First-principles data

formula	symmetry	system	measured	functional	remark	result
Sc2MnS4	Fd-3m	[001] axis strained uniaxially by +1.6%	-	HSE	-	magnetic moment per atom 0.71 Bohr magnetons per atom
Pb2ZrSnSe6	Cm	-	-	PET-OMat-S (machine-learned potential)	-	volume per atom 35.4 Å³ per atom
Sc2InN3	Immm	-	-	LDA	doubtful: it includes the strain energy of another functional's geometry	ΔHf -1.47 eV/atom
MoGeSi	Cmcm	(010) biaxial strain, ε = +2%	-	r²SCAN+rVV10	doubtful	electronic density of states near the Fermi level (within about 0.2 eV) 0.090 states/eV per atom
tin monoselenide	-	ultrathin sheet, biaxially strained in plane by +1%	-	GGA-PBE	doubtful: the k-points may have missed a band edge, or a crossing of bands	electron affinity 3.40 eV
AgY2Ge2	P4/mbm	+2% biaxial strain parallel to (100), zero out-of-plane strain	-	PET-OMAD-S (machine-learned potential)	-	elastic strain energy 9.068 meV/atom; mean biaxial stress (tension positive) 3.321 GPa
PdNi3	Pmmm	-	-	LDA	-	electronic density of states near the Fermi level (within about 0.2 eV) 1.684 states/eV per atom; average Fermi velocity 2.161 10⁵ m/s; spin polarisation near the Fermi level -74.65 %; largest atomic spin magnetic moment 0.663 μB
GdLaRu4Si4	Cmmm	+1% biaxial strain parallel to (010), zero out-of-plane strain	-	r²SCAN	-	calculated Eg 0.00 eV
rock-salt hafnium mononitride	-	-	-	r²SCAN	-	electronic density of states near the Fermi level (within about 0.2 eV) 0.301 states/eV per atom; average Fermi velocity 11.02 10⁵ m/s
cadmium metasilicate	C2/m	-4.5% biaxial strain parallel to (100), zero out-of-plane strain	unstrained CdSiO3 (P21/c): band gap 5.1 eV (powder, 10 K, synchrotron UV-VUV luminescence excitation edge)	HSE06@PBE	-	calculated lowest direct bandgap 4.025 eV
La2Sc2N3F3	Pm	-	-	r²SCAN	-	ΔHf -2.75 eV/atom
ordered Sn0.5Si0.25Ge0.25O2	Cmmm	at a pressure of 8 GPa	-	SevenNet-0 (machine-learned potential)	-	volume per atom 10.3 Å³ per atom
ordered Hf0.25Ti0.25Zr0.5O2	I-42m	(001) biaxial strain, ε = +1.5%	-	B3LYP	-	calculated lowest direct bandgap 5.416 eV
rock-salt CsCl	Fm-3m	at 2 GPa	CsCl (Pm-3m): highest zone-centre phonon 101 cm⁻¹ (film, far-infrared transmission)	GGA-PBE	without LO-TO splitting	highest phonon wavenumber at q = 0 (without LO–TO splitting) 119 cm⁻¹
IrRhNiAl3	P3m1	-	-	LDA	-	ΔHf -0.86 eV/atom
Sr2HfRuO6	I4/m	+2.4% uniaxial strain along [100]	-	SCAN	doubtful	elastic strain energy 4.586 meV/atom; uniaxial tensile stress (negative in compression) 4.956 GPa
NbNH	Pmn2_1	-	-	r²SCAN	-	volume per atom 9.4 Å³ per atom
In3GaN2As2	R3m	-	-	GGA-PBE	-	electronic density of states near the Fermi level (within about 0.4 eV) 0.135 states/eV per atom
CaCdAsI	Pmm2	at 1 GPa	-	r²SCAN	doubtful	reciprocal of the direction-averaged inverse hole effective mass 1.747 m₀
Ta2WCo9	R3m	[0001] axis strained uniaxially by +1.5%	-	GGA-PBE	-	electronic density of states near the Fermi level (within about 0.4 eV) 0.957 states/eV per atom
BaSc2HfO6	P4/mmm	-	-	HSE	-	calculated lowest direct bandgap 3.008 eV
Y4Co7Ge6	Im-3m	-	-	GGA-PBE	-	magnetic moment per atom 0.00 Bohr magnetons per atom
niobium phosphide	P-6m2	in the MoP lattice	-	r²SCAN	-	electronic density of states near the Fermi level (within about 0.2 eV) 0.233 states/eV per atom; average Fermi velocity 3.956 10⁵ m/s
MgCdZnSe3	P3m1	-	-	GGA-PBEsol	-	volume per atom 25.5 Å³ per atom